Computed values

Task: estimate the LC-ωPBE-D3(BJ)/SMD//B3LYP-D4 result for the aqueous cleavage of the Ge-H bond of GeH(GeH3)2-H (a cluster model of germanium) by HF2⁻ (3 further explicit waters, etchant at 1 mol/L, direct path with no adduct) (remark: this method missed its lab check).
Answer: Gibbs free energy of association of the separated reactants into the reactant complex at 25 °C 27.7 kJ mol⁻¹, ΔG‡ vs. separated reactants (Ge–F formation, Ge–H cleavage, H transfer, 25 °C) 140.8 kJ mol⁻¹ and relative Gibbs energy of the post-reaction complex (25 °C, separated reactants as zero) 29.9 kJ mol⁻¹

Q: What does LAK on r²SCAN geometries give for an O atom (bonded to 1 In and 2 Ga; 3.20 Å from the defect) at an O vacancy (charge 0; the missing O was bonded to 1 In and 3 Zn; nearest metals Zn at 1.6 Å, Zn at 1.8 Å, In at 1.9 Å, Zn at 2.5 Å and Ga at 3.3 Å) in amorphous InGaZnO4 (remark: such values missed their lab check; a learned potential made the glass)?
A: The ¹⁷O quadrupole coupling C_Q (eQV_zz/h) is 4.05 MHz.

Q: What does PBEsol + a wind-force scattering model give for the jump of one solute Ti atom into a neighboring Ru vacancy in Ru [P63/mmc] (2.7 Å jump with fractional vector 1, 1, 0) (remark: the same calculation in r2SCAN missed its lab check; its sign is often wrong in transition metals)?
A: The K (= Z*<sub>w</sub>·ρ, j ∥ jump direction, negative along the electron flow) is 72 μΩ·cm.

Task: estimate the r²SCAN ΔSCF on r²SCAN+rVV10 geometries result for a Hf atom (in C10H26HfN3; bonded to 3 N, and to 2 O of the surface) of the adsorbed product of the step O-Hf(NEt2)3* → O-Hf(NHEt)(NEt2)2* + CH2=CH2 (earlier: Hf(NEt2)4 binds at O-H and loses NEt2 as HNEt2) on α-cristobalite SiO2(101) with 4.9 single silanols per nm² (coverage 0.61 per nm²) (remark: its lab check passed, but had no case like this; its calibration, in a metal, may not carry over; the product may have lower forms; less sure for a transition metal in a compound).
Answer: Hf 4f7/2 core-electron binding energy (CEBE) from the adsorbate-free substrate's vacuum level on a scale anchored to one measured line 20.92 eV

Q: What does HSE06 on r²SCAN geometries give for an O atom (bonded to 3 In; 3.21 Å from the defect) at interstitial H (charge -1; as a hydroxyl; nearest metals Ga at 2.4 Å, In at 2.8 Å, In at 3.0 Å, In at 3.1 Å and In at 3.1 Å) in amorphous In-Ga-Zn oxide (In:Ga:Zn = 10:1:1) (remark: such values missed their lab check; a learned potential made the glass; metals trap two of the electrons, and in HSE06 such forms are almost never as stable as charge +1; includes a lasting rearrangement of the glass)?
A: The ¹⁷O quadrupole coupling C_Q (eQV_zz/h) is 5.27 MHz.

Q: What does RPBE//rev-vdW-DF2 give for the reaction CH3N(CH3)CHO* → CH3N(CH3)CO* + H* on Cu(111)?
A: The transition-state energy referenced to the vapour-phase reactant is 1.47 eV.

Task: estimate the ωB97M-V//ωB97X-D3(BJ) result for the vapor-phase ligand metathesis of TiCl<sub>4</sub> with Si<sub>2</sub>H<sub>6</sub> giving TiHCl<sub>3</sub> and SiH<sub>3</sub>SiH<sub>2</sub>Cl (remark: not checked against measurements).
Answer: H(products) − H(reactants) at 298 K 74.5 kJ mol⁻¹, reaction free energy ΔG at 100 °C and 1 bar 62.5 kJ mol⁻¹, reaction free energy ΔG at 200 °C and 1 bar 59.5 kJ mol⁻¹, reaction free energy ΔG at 300 °C and 1 bar 56.4 kJ mol⁻¹ and reaction free energy ΔG at 400 °C and 1 bar 53.4 kJ mol⁻¹

Q: What does r²SCAN on r²SCAN+rVV10 geometries give for one Ar atom in amorphous AlN (at one cell's lowest site, centred 0.78 Å from the nearest atom of the undisturbed glass, closest contact Ar to Al 2.52 Å) (remark: not checked against measurements; a learned potential made the glass; bonds of the glass change)?
A: The binding energy of the dissolved species in the host (free gas as zero, negative if bound) is 3.19 eV.

As measured, SrHg (Pm-3m) has a = 3.946 Å (Guinier powder X-ray diffraction).
Task: estimate the RPBE result for cubic SrHg [Pm-3m, No. 221].
Answer: cell length a 4.097 Å

Q: What does r²SCAN-D4/SMD//B3LYP-D4 with no outer waters and a literature proton hydration energy give for the aqueous half-reaction [RuF(H2O)5]²⁺ + e⁻ ⇌ [RuF(H2O)5]⁺ (remark: the same calculation in ωB97M-V/SMD missed its lab check; the method's mean absolute error on like measurements is 0.26 V)?
A: The standard electrode potential vs SHE is -0.15 V.

Task: estimate the transition-state theory with Eckart tunneling on CCSD(T)//ωB97X-D3(BJ) result for the formation of InCl<sub>2</sub> and HCl from InCl<sub>3</sub> and a free H atom via gas-phase abstraction (remark: this method's rates of abstraction were about tenfold off measurements; overstated, as the saddle lies below the reactants; its basis overbinds saddles with such heavy atoms, so the barrier is probably too low).
Answer: log10 k<sub>HPL</sub> at 100 °C (k in cm³/molecule/s) -11.3, log10 k<sub>HPL</sub> at 200 °C (k in cm³/molecule/s) -11.1, log10 k<sub>HPL</sub> at 300 °C (k in cm³/molecule/s) -10.9 and log10 k<sub>HPL</sub> at 400 °C (k in cm³/molecule/s) -10.8

Q: What does optB88-vdW//r²SCAN+rVV10 give for the reaction [C5H7O2]* + HfCl4 → Cl* + [C5H7O2]HfCl3 at a full inhibitor layer of acetylacetone (enol) (bound by Hacac + NH2* → C5H7O2* + NH3; 3.4 per nm²), less one molecule per cell, on a-Si<sub>3</sub>N<sub>4</sub> with 4.3 NH<sub>2</sub>/nm² and 4.3 NH/nm² (lateral cell area: 1.16 nm²) (remark: not checked against measurements; its edge-sharing tetrahedra may be unusually reactive; one patch of a glass that a learned potential made; the separated products may be too high; the slab has a lower form)?
A: The overall reaction energy, separated reactants to separated products is -0.15 eV.

Q: What does transition-state theory on optB88-vdW//r²SCAN+rVV10 give for the reaction HfCp(OMe)3 → C8H13HfO3* + H* (by C-H scission; HfCp(OMe)3 = (cyclopentadienyl)trimethoxohafnium) at a full inhibitor layer of acetic acid (bound by AcOH → C2H3O2* + ½ H2; 7.4 per nm²) on bare tungsten(110) (surface cell area 1.48 nm², p = 10 Pa) (remark: not checked against measurements; the inhibitors move aside, over an unknown barrier; with estimated vibrations)?
A: The Arrhenius E<sub>a</sub> of the reaction from the adsorbed state at 250 °C is 2.70 eV, the log k (base 10, k in s⁻¹) for the surface reaction from the adsorbed state at 250 °C is -19.0, the log10 of the backward rate constant (s⁻¹) at 250 °C is 9.3 and the log10 of the reactive sticking coefficient at 250 °C is -31.6.

Task: estimate the LAK + Boltzmann transport with a constant mean free path result for orthorhombic Pt<sub>3</sub>Sb<sub>2</sub> [Ibam, No. 72] (at the r2SCAN equilibrium geometry, lattice constants ordered c < a < b) (remark: the same calculation in r2SCAN missed its lab check; the mean Hall coefficient's sign depends on the scattering that is assumed).
Answer: ordinary low-field Hall coefficient R<sub>H</sub> for B ∥ a at 295 K (negative for electrons) -1.57 ×10⁻¹⁰ m³/C, ordinary low-field Hall coefficient R<sub>H</sub> for B ∥ b at 295 K (negative for electrons) -1.23 ×10⁻¹⁰ m³/C, 295 K low-field ordinary Hall coefficient (B along c, electrons negative, holes positive) -1.76 ×10⁻¹⁰ m³/C and direction-averaged ordinary low-field Hall coefficient R<sub>H</sub> at 295 K (negative for electrons) -1.52 ×10⁻¹⁰ m³/C

Task: estimate the B2GP-PLYP-D3(BJ)//ωB97X-D3(BJ) result for the gas-phase dissociative electron attachment e⁻ + InHBr → InH⁻ + Br (remark: not checked against measurements).
Answer: minimum energy thermochemically required for the reaction at 0 K 1.95 eV

Q: What does optB88-vdW//r²SCAN+rVV10 give for the reaction [C5H9O2]* + HfCp(NMe2)3 → NMe2* + [C5H9O2]Hf(C5H5)(NMe2)2* (HfCp(NMe2)3 = (cyclopentadienyl)tris(dimethylamido)hafnium) at a full inhibitor layer of pivalic acid (bound by tBuCOOH + OH* → C5H9O2* + H2O; 3.3 per nm²), less one molecule per cell, on a-HfO<sub>2</sub> slab with 6.7 surface OH per nm² (lateral cell area: 1.19 nm²) (remark: not checked against measurements; a product has no bond to the surface, and might desorb; one patch of a glass that a learned potential made)?
A: The reaction energy from the separated reactants to the adsorbed products is -1.20 eV.

Q: What does r²SCAN+rVV10 give for the reaction GeH2(g) → GeH2* (addition to dangling bonds; the Ge atom bridges the two sites) at the two atoms of one dimer (bare Si and bare Si) on Cl-terminated Si(001)-2×1 (except at the reaction site) (periodic cell with a 2.36 nm² cross section) (remark: not checked against measurements)?
A: The reaction energy relative to the separated reactants is -3.36 eV.

Task: estimate the r²SCAN+rVV10 result for a C atom (bonded to 2 H, C and Ru; one of 2 alike) of gaseous tricarbonyl(2,3-dimethylbutadiene)ruthenium (Ru(dmbd)(CO)3) (one molecule in free space).
Answer: carbon–hydrogen bond length 1.08 Å, carbon–carbon bond length 1.44 Å and carbon–ruthenium bond length 2.20 Å

Task: estimate the harmonic transition-state theory on rev-vdW-DF2 result for the reaction RhO(Cp)* → RhO* + (Cp)* on Rh(111) (remark: this method missed its lab check on barriers; DFT didn't follow the whole path).
Answer: 200 °C forward rate constant, log10(k/s⁻¹) 4.6, 300 °C forward rate constant, log10(k/s⁻¹) 5.9, 400 °C forward rate constant, log10(k/s⁻¹) 6.9 and log10 of the reverse reaction rate per site in s⁻¹ at unit coverages and 300 °C 6.9

Task: estimate the r²SCAN with HSE06 band edges result for interstitial Ru in α-quartz GeO2 [P3121] (in the growth that favours it most, with chemical potentials relative to the elements of 0 eV for Ru) (remark: a lower state may be missing; an unsure finite-size correction; not checked against measurements).
Answer: E<sub>form</sub> at the VBM (q = +5) -5.09 eV, E<sub>form</sub> at the VBM (q = +4) -4.92 eV, E<sub>form</sub> at the VBM (q = +3) -4.61 eV, E<sub>form</sub> at the VBM (q = +2) -2.31 eV and E<sub>form</sub> (E<sub>F</sub> at midgap) 3.17 eV

Q: What does r2SCAN meta-GGA give for a Zn atom (bonded to 5 O; 2.63 Å from the defect) at interstitial H (charge +1; as a hydroxyl; nearest metals Zn at 2.5 Å, Zn at 2.6 Å, Ga at 2.7 Å, In at 2.7 Å and In at 2.9 Å) in amorphous In-Ga-Zn oxide (In:Ga:Zn = 2:2:1) (remark: not checked against measurements; a learned potential made the glass; without the cell's charged background, about 0.2 eV higher per unit of positive charge; with the core hole its sign may differ)?
A: The initial-state Zn 1s core-level binding energy shift relative to the Zn average in the defect-free film is 0.30 eV and the initial-state zinc 1s core-electron binding energy minus that of the same atom without the defect is 0.31 eV.

Task: estimate the r²SCAN+rVV10 result for one lithium atom on an unsupported 1H-MoS<sub>2</sub> monolayer with a pair of sulfur vacancies stacked directly above one another in the two faces (where the adatom comes to rest).
Answer: q<sub>Bader</sub>(Li) 0.92 e, local magnetic moment on the Li atom from Hirshfeld partitioning 0.01 μB, net spin magnetization 1 μB, shortest Li-S distance 2.55 Å and shortest Li-Mo distance 2.97 Å

Q: What does rev-vdW-DF2 give for splitting of chemisorbed AlH(CH<sub>3</sub>)<sub>2</sub>F into adsorbed AlH(CH<sub>3</sub>)<sub>2</sub> and a fluorine adatom on Al-terminated Al<sub>3</sub>Ti(110) (remark: this method puts whole depositions too far uphill)?
A: The ΔE of reaction with adsorbates at infinite separation is 0.33 eV.

Task: estimate the r²SCAN+rVV10 result for rock salt Al0.75Sc0.25N with Zn on 8.33% of the cation sites and Si on 8.33% of the cation sites (stress-free, one quasi-random Al28Sc12Si4Zn4N48 cell).
Answer: effective coordination number of aluminum 5.8, mean bond length of aluminum atoms 2.049 Å, effective coordination number of scandium 5.8, mean bond length of scandium atoms 2.157 Å, effective coordination number of zinc 5.7 and mean bond length of zinc atoms 2.155 Å

Q: What does scalar-relativistic r²SCAN give for a free pair of neutral sodium and potassium atoms (lowest of the calculated electronic states)?
A: The E(HOMO) at a distance of 0.125 Å is -4.32 eV, the E(HOMO) at a distance of 0.15 Å is -4.64 eV, the E(HOMO) at a distance of 0.2 Å is -4.97 eV, the E(HOMO) at a distance of 0.25 Å is -4.96 eV, the E(HOMO) at a distance of 0.3 Å is -4.67 eV and the E(HOMO) at a distance of 0.35 Å is -5.21 eV.

Q: What does r²SCAN-D4//ωB97X-D3(BJ) give for the gas-phase reaction e + SOF<sub>2</sub> → SF<sub>2</sub> + O⁺ + 2e (remark: not checked against measurements)?
A: The minimum energy thermochemically required for the reaction at 0 K is 19.46 eV.

Task: estimate the HSE06 on r²SCAN geometries result for an O atom (bonded to 4 In at 2.16 to 2.29 Å) in a-In–Ga–Zn–O with cation ratio In:Ga:Zn = 3:1:1 (undefected host, quenched structure no. 4) (remark: such values missed their lab check; a learned potential made the glass).
Answer: ¹⁷O quadrupole coupling C_Q (eQV_zz/h) 1.99 MHz

Q: What does DFT (PBEsol) give for ZnO in the B4 (wurtzite) structure (coherently strained (0001) film, -2% biaxial, one polarization domain) (remark: not checked against measurements)?
A: The second-order elastic constant C11 is 205 GPa, the second-order elastic constant C12 is 132 GPa, the second-order elastic constant C13 is 120 GPa, the second-order elastic constant C33 is 257 GPa and the second-order elastic constant C44 is 32 GPa.

Task: estimate the RPBE on r²SCAN+rVV10 geometries result for single Re atom on unsupported 1H-phase MoSe<sub>2</sub> monolayer with one Mo atom removed (remark: the same calculation in r2SCAN+rVV10 missed its lab check; a second code binds it more weakly).
Answer: depth of the deepest binding site below the free-atom energy (positive if bound) 10.87 eV

Q: What does harmonic transition-state theory on RPBE//rev-vdW-DF2 give for the reaction Mo((CH3)3CN)2(N(CH3)2)2* → Mo((CH3)3CN)(N(CH3)2)2* + (CH3)3CN* on Mo(110) precovered with 3.4 N(CH3)2 per nm² (simulation cell of 1.75 nm² in the surface plane) (remark: may be too fast, as any rise to the separated fragments isn't counted; the reactant is unbound in this method, so this means little)?
A: The 200 °C forward rate constant, log10(k/s⁻¹) is -52.5, the 300 °C forward rate constant, log10(k/s⁻¹) is -42.5 and the 400 °C forward rate constant, log10(k/s⁻¹) is -35.5.

Q: What does HISS give for a Si vacancy near the interface of SiO2 on Si0.75Ge0.25(001) strained to Si (2.0 Å into the Si0.75Ge0.25 from interface 2, at a site bonded to 4 Si, Fermi level at the VBM of Si0.75Ge0.25, against Si) (remark: one site in one model; includes a wider rearrangement of the stack; not converged with the cell's size; not checked against measurements)?
A: The E<sub>f</sub> (q = +2) is 3.90 eV.

Q: What does B2GP-PLYP-D3(BJ)//ωB97X-D3(BJ) give for the gas-phase dissociative electron attachment e⁻ + VCl3(SH) → VCl2(SH) + Cl⁻ (remark: not checked against measurements)?
A: The minimum energy thermochemically required for the reaction at 0 K is 0.03 eV.